[DFT (PBEsol)] Hf2N2Se (space group P63/mmc), Ge substituting for N, 1 in 16 (remark: doubtful): net spin moment of the cell = 0.220 μB, largest spin moment on one atom = 0.040 μB
[PET-OMat-S (machine-learned potential)] Ta4MoCr (space group P4/mmm): bulk modulus = 206 GPa
[r2SCAN meta-GGA] ordered GaP0.8Sb0.2 (space group I-4), neutral point defect O(i), 30-atom cell: largest shift of a host atom = 0.470 Å
[HSE06+D3(BJ)] W3VS7Te (space group P1) (remark: doubtful): density of states within about 0.4 eV of the Fermi level = 0.223 states/eV per atom
[HSE06 hybrid DFT] chalcopyrite AgAlSe2 (space group I-42d), Ta substituting for Al, 1 in 8: calculated widest gap near the Fermi level = 1.177 eV, calculated gap between filled and empty levels = 0.639 eV, net spin moment of the cell = 2 μB, largest spin moment on one atom = 1.315 μB [experimental value: undoped AgAlSe2 (I-42d): band gap = 2.5 eV]
[HSE06 hybrid DFT] PdN2O6 (space group P21/c): calculated smallest direct gap = 3.550 eV
[DFT-LDA] YClBr2 (space group C2/m) (remark: doubtful: it includes the strain energy of another functional's geometry): formation energy = -2.3 eV per atom
[HSE06 hybrid DFT] BiGaO3 (space group P21/c), (001) surface, 15.1 Å film: calculated smallest direct gap = 4.275 eV